First-principles data

## (110)-oriented Mn$_2$FePdNi$_2$ surface (space group P4mm), 5.8 Å film
HSE06 results
remark: doubtful: the cells may be in different spin or electronic states, so their differences needn't come from the stated change
density of states within about 0.2 eV of the Fermi level: 0.210 states/eV per atom
spin polarisation near the Fermi level: 12.60 %

## Ba2In2O5 (space group C2/m), Ga substituting for In, 1 in 8
PBEsol results
substitution energy: -0.81 eV

## BaMg$_8$Al$_4$ (space group I4/mmm)
r2SCAN+SOC results
density of states within about 0.4 eV of the Fermi level: 0.361 states/eV per atom

## (100)-oriented Cs$_2$IrFCl$_5$ surface (space group I4mm), 14.2 Å film
r2SCAN results
net magnetic moment: 0.11 μB/atom

## RhAuP$_2$O$_8$ (space group C2/m)
r2SCAN results
density of states within about 0.4 eV of the Fermi level: 0.387 states/eV per atom

## TiMoNi$_2$Al$_4$ (space group Pmm2), neutral Mo vacancy, 32-atom cell, from the pure elements
PBEsol results
formation energy: 1.53 eV

## Zr$_3$Sn, (001) surface slab, about 10 Å thick, with Pb for the outermost Sn
MGGAC results
work function: 4.20 eV

## CdZn$_3$S$_4$ (space group P$\bar{4}$m2), In substituting for Zn (site 1 of 2), 1 in 12
HSE06 results
calculated widest gap near the Fermi level: 2.350 eV
calculated gap between filled and empty levels: 0.000 eV
observed: Cd0.25Zn0.75S (alloy, P63mc): band gap 3.2 eV (film, optical absorption)

## Hf2Rh6C (space group Fm-3m)
r2SCAN results
density of states within about 0.2 eV of the Fermi level: 0.653 states/eV per atom

## Y5InTe4 (space group I4/m), (001) surface, 9.1 Å film
HISS results
calculated band gap: 0.00 eV

## AuNbS$_3$ (space group P2$_1$/m)
r2SCAN+D3(BJ) results
calculated gap between filled and empty levels: 0.183 eV

## BaCuSn (space group C2/m)
LDA results
bulk modulus: 38 GPa